hexachlorobenzene (C6Cl6), -0.5% isotropic strain within the (100) plane by HSE06+D3 -> atomic volume 20.0 Å^3/atom
Ba3WO6 (Fm-3m) by DD-r²SCANH -> calculated band gap 4.88 eV
rhombohedral Mg2Sn5S5Se2 (R3m), -2.4% (10-10) biaxial strain, out-of-plane dimension fixed by PBEsol -> density of states within about 0.4 eV of the Fermi energy 0.086 states/eV per atom, energy difference ΔE with respect to the unstrained lattice 12.65 meV atom⁻¹, mean in-plane stress σ∥ (positive = tensile) -3.899 GPa
tetragonal CdSc2Ni (P4/mmm) by MACE-MPA-0 (machine-learned potential) -> lowest optical phonon frequency at Γ (imaginary shown as negative) 93.19 1/cm
BaPbTi2O6 (Amm2) by PBEsol0 -> calculated band gap 3.76 eV
monoclinic WPt3S8 (C2/m) by r²SCAN+rVV10 -> atomic volume 19.0 Å^3/atom
Cd3Zn2STe4 (Cm), at 3 GPa by HSE06 -> d_max from Te to its first coordination shell 2.793 angstrom, relative volume change -5.632 %
Ti2SiC MAX phase by PBEsol -> atomic volume 12.6 Å^3/atom
rhombohedral Ag3NbSeTe3 (R3m) by MACE-MPA-0 (machine-learned potential) -> atomic volume 33.2 Å^3/atom
SrPd2In (Pmmn) by r2SCAN -> mass per unit volume 7.201 g/cm^3, average nearest-neighbour interatomic distance 2.814 angstrom, cell parameter a 4.601 angstrom, lattice parameter b 7.140 angstrom, cell parameter along the c axis 5.830 angstrom, shortest distance between palladium and a neighbouring atom 2.705 angstrom
Rh4Co4Hg4Al3Ga (P-43m), at 1.5 GPa by PBEsol -> atomic volume 14.1 Å^3/atom
tetragonal SrMnBi2 (I-4m2) by N12 -> atomic volume 27.8 Å^3/atom [observed: SrMnBi2 (I4/mmm): volume = 30.32 Å³/atom (diffraction)]
monoclinic Ga4SeS3 (C2/m), C2/m atomic arrangement with 50% mixed pairs by r²SCAN+D3(BJ) -> harmonic mean of the directional hole effective masses 0.418 m0, E − E(Cm ordering) -1.749 meV atom⁻¹
In3Ga3NSb5 (Pmm2) by PBEsol -> formation energy from the elements 0.16 eV per atom
orthorhombic BaSrPt2Ge6 (Amm2) by WC -> calculated band gap 0.00 eV
CsBe4As3 (P4/mmm) by AM05 -> calculated band gap 0.47 eV